DFT results

With PBEsol, we obtain for Zr3CN [R32] a formation enthalpy of -1.16 eV/atom. With MACE-MPA-0 (machine-learned potential), we obtain for orthorhombic PtGe a formation enthalpy of -0.49 eV/atom. In experiments on PtGe (Pnma), the formation enthalpy is -91 kJ/mol (by direct synthesis calorimetry). With PET-OMat-S (machine-learned potential), we obtain for Al3Ga3As2Sb4 [No. 6] (1/1 SL) a formation enthalpy of -0.20 eV/atom. With PET-OMAD-S (machine-learned potential), we obtain for TiVMo [No. 74] a formation enthalpy of 0.26 eV/atom. With PBE, we obtain for MnFeW2Si4 [Pmm2] (1 + 1 superlattice) (remark: doubtful: it includes the strain energy of another functional's geometry) a formation enthalpy of -0.03 eV/atom. With rev-vdW-DF2, we obtain for Pb2Sn2TeSSe2 [P4/mmm] (2 + 2 superlattice) a formation enthalpy of -0.51 eV/atom. Calculations on TiSnSi2Ge4 [No. 17] (2/2 SL) with r2SCAN (remark: doubtful: it includes the strain energy of another functional's geometry) yield a formation enthalpy of 0.19 eV/atom. Calculations on PdBrCl [Cc] (1 + 1 superlattice) with LDA (remark: doubtful: it includes the strain energy of another functional's geometry) yield a formation enthalpy of -0.57 eV/atom. With r2SCAN, we obtain for chalcopyrite AgAlS2 [No. 122] (remark: doubtful: it includes the strain energy of another functional's geometry) a formation enthalpy of -0.92 eV/atom. With PBEsol, we obtain for MnFe3Pt2Co2 [No. 38] a formation enthalpy of -0.05 eV/atom. Calculations on Hf2Ti2CN [No. 3] (2/2 SL) with PET-OMAD-S (machine-learned potential) yield a formation enthalpy of -1.02 eV/atom. Calculations on SnGe3S2Te2 [No. 6] with r²SCAN+rVV10 (remark: doubtful: it includes the strain energy of another functional's geometry) yield a formation enthalpy of -0.19 eV/atom. Calculations on a sheet of HgGeSe2 with r2SCAN (remark: doubtful: it includes the strain energy of another functional's geometry) yield a formation enthalpy of -0.03 eV/atom. With PBEsol, we obtain for Ag2InSn [No. 10] (3/3 SL) a formation enthalpy of 0.01 eV/atom. With PBEsol, we obtain for Mn2Fe2CoNi [P4mm] (1 + 1 superlattice) a formation enthalpy of 0.12 eV/atom. With r2SCAN, we obtain for chalcopyrite AgInSe2 a formation enthalpy of -0.54 eV/atom. Measurements on it find a formation enthalpy of -241.8 kJ/mol. Calculations on Ti2CuRuNi2Al2 [No. 99] (1/1 SL) with WC yield a formation enthalpy of -0.52 eV/atom. With PET-OMAD-S (machine-learned potential), we obtain for ZrNbCN [P4mm] (2 + 2 superlattice) a formation enthalpy of -1.21 eV/atom. With PBE, we obtain for PdAuSn4Bi4 [No. 17] (2/2 SL) (remark: doubtful: it includes the strain energy of another functional's geometry) a formation enthalpy of -0.09 eV/atom. Calculations on A15 Nb3Pt [No. 223] with SevenNet-l3i5 (machine-learned potential) yield a formation enthalpy of -0.39 eV/atom. Calculations on TaWCN [No. 156] with PBE yield a formation enthalpy of -0.39 eV/atom. Calculations on cubic Laves phase ZrV2 with SCAN (remark: doubtful: it includes the strain energy of another functional's geometry) yield a formation enthalpy of 0.05 eV/atom. Calculations on NiPtFe2 [No. 123] (2/2 SL) with PBE (remark: doubtful) yield a formation enthalpy of -0.12 eV/atom. With r2SCAN, we obtain for ZnPbHg2S2Te2 [No. 156] (3/3 SL) a formation enthalpy of -0.30 eV/atom.